DFT results

TiSnS$_{4}$ (space group P3m1) / HSE06 / computed E$_{g}$ (direct) 1.306 eV
NaCa$_{2}$LaTi$_{4}$O$_{12}$ (space group P$\bar{4}$2m), +1.6% equibiaxial strain in (100) / HSE06+D3(BJ)-ATM / computed E$_{g}$ (direct) 3.301 eV
YSc3Al3N7 (space group R3m) / WC / computed E$_{g}$ (direct) 1.246 eV
TiGe (space group F$\bar{4}$3m), lattice parameters set to SnGe values / PBE / computed E$_{g}$ (direct) 0.415 eV
Sr$_{2}$TiSnO$_{6}$ (space group P4/mmm), lattice parameters set to Ba$_{2}$TiSnO$_{6}$ values / PBE / computed E$_{g}$ (direct) 2.558 eV
RbSnBr$_{3}$ (space group Pm$\bar{3}$m), under 2 GPa pressure / r²SCAN (remark: doubtful: the gap is so narrow that the bands may be crossed or inverted) / computed E$_{g}$ (direct) 0.053 eV
CdZn3Te4 (space group Pm) / HSE06@PBE / computed E$_{g}$ (direct) 1.890 eV
ZnAl$_{2}$ZrN$_{4}$ (space group Pm), under 6 GPa pressure / HSE06@PBE / computed E$_{g}$ (direct) 3.969 eV
ordered MoS$_{0.5}$Se$_{1.5}$ (space group P$\bar{3}$m1) / optB88-vdW / computed E$_{g}$ (direct) 1.291 eV
open-framework Si (Si24) (space group Cmcm) / PBE / computed E$_{g}$ (direct) 0.596 eV; vs experiment: smallest direct gap = 1.51 eV (single crystal, optical absorption)
Ca$_{2}$HfSnO$_{6}$ (space group C2/m) / LDA / computed E$_{g}$ (direct) 4.160 eV
β-Li$_{2}$BeSiO$_{4}$ / HSE06@PBE / computed E$_{g}$ (direct) 8.243 eV
SiSSe (space group P3m1), applied [1$\bar{1}$00]–[0001] shear of +1.5% / r2SCAN0 / computed E$_{g}$ (direct) 3.128 eV
Ge$_{2}$SnSiO$_{8}$ (space group Pm), +0.5% equibiaxial strain in (001) / HSE06@PBE / computed E$_{g}$ (direct) 3.521 eV
RbLuS$_{2}$ (space group R$\bar{3}$m) / HSE06@PBE / computed E$_{g}$ (direct) 4.168 eV
Na$_{2}$NbBiO$_{6}$ (space group R$\bar{3}$) / PBEsol / computed E$_{g}$ (direct) 1.577 eV